- PbPd3Te4 in No. 47: MACE-MPA-0 (machine-learned potential) (remark: doubtful: it relaxed to a cell whose proportions differ from the given one's by over 8%) atomic volume 30 Å³/atom
- NiCu4 in No. 12, -3% biaxial strain parallel to (001): LAK DOS within ~0.2 eV of EF 0.430 states/eV per atom
- Ga4Se3S in P3m1: PET-MAD-S 1.6+D3(BJ) (machine-learned potential) atomic volume 24 Å³/atom
- Zr3TiS8 in No. 38, external pressure of 3 GPa: optB88-vdW calculated VBM–CBM gap 0.5 eV
- BaSrHfTiO6 in P4/nmm: PBE formation enthalpy -3.2 eV/atom
- InGaAl2N4 in No. 8, +1% biaxial strain parallel to (001): PBEsol maximum first-shell Al–neighbour separation r_max 1.974 Å, εzz (z normal to the (001) plane) -0.804 %
- PbSb2O6-type CaSb2O6 in No. 162, under uniaxial strain of +1.5% in the [1-100] direction: SevenNet-0 (machine-learned potential) atomic volume 14 Å³/atom [observed: unstrained CaSb2O6 (P-31m): volume 13.27 Å³/atom (294 K, diffraction)]
- Cd2AsBr in No. 160: LDA (remark: without LO-TO splitting) highest-frequency Γ mode without LO–TO splitting 218 cm-1
- Mg3Zn5SSe7 in No. 6: PBEsol+D3(BJ) calculated smallest direct gap 1.488 eV
- CdZnTe2 in I4/mcm: LDA (VWN) DOS within ~0.2 eV of EF 0.556 states/eV per atom
- Tl3AsS3 in R3m, at 0.5 GPa: PBEsol volumetric change -1.905 %
- Y2MnTiO6 in P4/mmm: PBEsol (remark: doubtful) spin polarization near EF -32.20 %, highest spin magnetic moment among all atomic sites 2.943 μB